DFT results

We ran r2SCAN meta-GGA on chalcopyrite CdGeP2 (space group I-42d) and found that its highest phonon frequency is 392 cm-1, its highest longitudinal phonon frequency at gamma is 392 cm-1, its mean phonon frequency is 222 cm-1, its Debye temperature of the mean phonon frequency is 425 K, its widest phonon gap is 42 cm-1 and its zero point energy is 41.2 meV/atom. In the lab, CdGeP2 (I-42d) shows a Debye temperature of 340 K.